{"compound": "PrRuSi2", "space_group": "P2_1/m", "method": "r2SCAN", "mean atomic volume [Å³/atom]": 18.7, "observed": "volume 18.32 Å³/atom (diffraction)"}